DFT results

At the PBE level, simple cubic bismuth shows a mean atomic volume of 35 A^3/atom. In experiments on Bi (R-3m), the volume is 34.99 Å³/atom (4 K, diffraction). At the PBEsol level, GaAlB2N4 (space group Cm) (-1.5% uniaxial strain along [001]) shows a lattice parameter along the a axis of 10.49 Å, a b-axis length of 2.837 Å, a c-axis lattice parameter of 4.940 Å, a ρ_calc of 4.416 g cm⁻³, a mean distance to the closest neighbouring atom of 1.662 Å and a shortest B nearest-neighbour distance of 1.509 Å. At the PBE level, a sheet of GaSe shows an ionisation energy of 5.8 eV. According to PBE, GeSc2Se2Te2 (space group Imm2) has a lattice parameter along the a axis of 5.651 Å, a b-axis length of 5.809 Å, a c-axis lattice parameter of 11.37 Å, a ρ_calc of 5.121 g cm⁻³, a mean distance to the closest neighbouring atom of 2.715 Å and a shortest Ge nearest-neighbour distance of 2.625 Å. According to r²SCAN, niobium pentoxide (space group I4/mmm) has a mean atomic volume of 19 A^3/atom. Experimentally, Nb2O5 (C2/c) has a volume of 11.91 Å³/atom (diffraction). According to r²SCAN, CdCr₄O₉ (space group P4/n) has a largest on-site spin moment of 2.150 μB. According to PBEsol, ZrGe₂Si₃N₈ (space group Pm) has a formation energy from the elements of -0.8 eV atom⁻¹. According to MACE-MPA-0 (machine-learned potential), calcium metaniobate (space group R3) has a mean atomic volume of 14 A^3/atom. When CaNb2O6 (Pbcn) is measured, the volume is 12.41 Å³/atom (diffraction). According to rigid-ion Morse (force field), rutile (titanium dioxide) has a shear modulus (VRH average) of 131.7 GPa, a Hill-averaged Young's modulus of 331.0 GPa, an elastic stiffness c11 of 348.1 GPa, an elastic stiffness c12 of 160.4 GPa, an elastic stiffness c13 of 144.8 GPa and an elastic stiffness c33 of 456.6 GPa. Measurements on it find a shear modulus of 111.5 GPa (rutile, polycrystal, 298 K), a Young's modulus of 282 GPa (rutile, polycrystal, 298 K), a C11 of 268 GPa (single crystal, 300 K), a C12 of 177 GPa, a C13 of 150 GPa (rutile) and a C33 of 469.9 GPa (rutile, single crystal). At the PBE level, Mn₆Ni₆C (space group Fd3̄m) shows a net spin moment of 1.7 μB per atom. At the PBE level, SrCa (space group Pmma) (remark: doubtful: it includes the strain energy of another functional's geometry) shows a formation energy from the elements of 0.0 eV atom⁻¹. At the vdW-DF-cx level, Cu3Ni2 (space group P4/mmm) (remark: doubtful) shows a density of states N(E) averaged over approximately EF ± 0.2 eV of 0.906 states/eV per atom. At the PBEsol level, AgTaO3 (space group Pm-3m) (on the lattice of KTaO3) shows a mean distance to the closest neighbouring atom of 2.160 Å and an average Ag-site bond length (12 nearest neighbors) of 2.821 Å. According to r²SCAN, PdAuAg₆ (space group P4/mmm) (-1% uniaxial strain along [001]) has a density of states N(E) averaged over approximately EF ± 0.2 eV of 0.220 states/eV per atom, an energy relative to the unstrained structure of 0.113 meV per atom and an axial stress under uniaxial loading (tensile positive) of -0.378 GPa. According to PET-OMat-S (machine-learned potential), SrSi₆N₈ (space group Imm2) (-4.5% uniaxial strain along [001]) has an energy relative to the unstrained structure of 25.15 meV per atom and an axial stress under uniaxial loading (tensile positive) of -14.53 GPa. At the HSE06@PBE level, MgCdTe₂ (space group P3m1) (+1.5% biaxial strain in the (0001) plane, other dimensions held) shows a computed minimum vertical band gap of 2.005 eV.